Benchmark for α-Cu(H2PO2)2

### Volume
| source | value | notes |
|---|---|---|
| r²SCAN+rVV10 | 10.26 Å³/atom | calculated |
| expt. | 10.84 Å³/atom | 270 K, diffraction |
| expt. | 10.71 Å³/atom | 100 K, diffraction |